Computed values

| Formula | Space group | System | Method | Remark | Result | observed |
|---|---|---|---|---|---|---|
| tetragonal germanium disulfide | I-42d, No. 122 | -1% biaxial strain in the (110) plane | DFT-PBEsol | - | strain normal to the (110) plane 1.083 % | - |
| hexagonal MnNiGe | P63/mmc | -3% uniaxial strain along [1-100] | DFT-PBE | - | volume 13 Å³/atom | - |
| Ta3GeSi5 | Cm, No. 8 | - | TPSS | doubtful: it includes the strain energy of another functional's geometry | formation energy -0.4 eV/atom | - |
| HfNb5C3Ge3 | P3m1 | - | PET-OMat-S (machine-learned potential) | - | volume 18 Å³/atom | - |
| Mo | Fm-3m | - | DFT-PBEsol | - | density 10.27 g/cm³; mean distance to the nearest neighbour 2.800 Å; lattice constant a 3.959 Å; mean distance from the Mo site to its 12 nearest neighbours 2.800 Å | Mo (bc cubic, Im-3m): density = 10.2 g/cm³ (293 K) |
| SnCd2Se2Te | Immm, No. 71 | - | DFT-PBEsol | - | formation energy -0.4 eV/atom | - |
| K4ZnAsP | R3m, No. 160 | +3% uniaxial strain along [11-20] | DFT-r2SCAN | - | mean transverse strain -0.581 % | - |
| GeSi2N4 | Pm, No. 6 | +1% biaxial strain in the (001) plane | GFN1-xTB (tight binding) | - | calculated band gap 3.9 eV | - |
| MoV3O8 | C2/m | - | SevenNet-l3i5 (machine-learned potential) | - | volume 11 Å³/atom | - |
| wurtzite ZnO | P63mc | - | DFT (LDA) | - | volume 11 Å³/atom | volume = 11.90 Å³/atom (298 K, diffraction) |
| ordered Mg0.5Zn0.5O | Pmn21, No. 31 | - | SevenNet-0+D3(BJ) (machine-learned potential) | without LO-TO splitting | highest zone-center phonon 548 cm-1 | - |
| rutile zinc fluoride | - | -3% uniaxial strain along [001] | GW (G₀W₀@PBE) | - | calculated band gap 7.0 eV | unstrained ZnF2 (P42/mnm): band gap = 7.0 eV |
| ordered Ge0.25Si0.75 | Fmm2, No. 42 | - | DFT-PBE | - | calculated band gap 0.2 eV | - |
| B1 zirconium nitride | - | - | DFT-PBEsol | - | density of states at the Fermi level 0.336 states/eV per atom; mean Fermi velocity 10.20 10⁵ m/s; shear modulus (Hill average) 163.6 GPa; Young's modulus (Hill average) 408.3 GPa; elastic constant C11 588.4 GPa; elastic constant C12 110.8 GPa | shear modulus = 157 GPa (cubic rocksalt), Young's modulus = 510 GPa (fcc), C11 = 471 GPa (295 K, neutron scattering), C12 = 88 GPa (295 K, neutron scattering) |
| GaAlN2 | P3m1 | - | DFT (LDA) | - | elastic Debye temperature 742.0 K | - |
| MnFe2Pt2Ni7 | Pmmm, No. 47 | +2% uniaxial strain along [001] | DFT-PBE | - | lattice constant a 3.621 Å; lattice constant b 3.638 Å; lattice constant c 11.11 Å; density 10.98 g/cm³; mean distance to the nearest neighbour 2.541 Å; shortest distance from Ni to its first shell of neighbours 2.516 Å | - |
| CsICl2 | R-3m | +3% shear strain between [0001] and [1-100] | GW (G₀W₀@PBE) | - | calculated band gap 4.4 eV | - |
| In2GaPSb2 | I-4m2, No. 119 | -2% uniaxial strain along [001] | PET-OMAD-S (machine-learned potential) | - | energy relative to the unstrained cell 1.650 meV/atom; uniaxial stress, positive in tension -0.872 GPa | - |
| Mg2CdZn2O5 | R3m, No. 160 | +2.25% biaxial strain in the (10-10) plane | DFT-PBE | - | calculated band gap 0.5 eV | - |
| BaCd2P2 | P-3m1, No. 164 | - | PW91 | - | hole mass (harmonic mean over directions) 0.164 m_e | - |
| ordered WS0.5Se1.5 | P3m1, No. 156 | -1% uniaxial strain along [1-100] | PBE+D3(BJ) | without LO-TO splitting | highest zone-center phonon 414 cm-1 | - |
| hafnium trichloride | P63/mcm, No. 193 | - | rev-vdW-DF2 | - | volume 26 Å³/atom | - |
| Zr2CSn MAX phase | P63/mmc | - | DFT-PBEsol | - | volume 18 Å³/atom | - |
| NbSSe | - | two-dimensional structure, +4.5% uniaxial strain in its plane, at right angles to a shortest lattice vector | DFT-PBE | - | density of states within about 0.2 eV of the Fermi level 0.925 states/eV per atom; energy relative to the unstrained cell 18.15 meV/atom; uniaxial stress, positive in tension 3.663 N/m | - |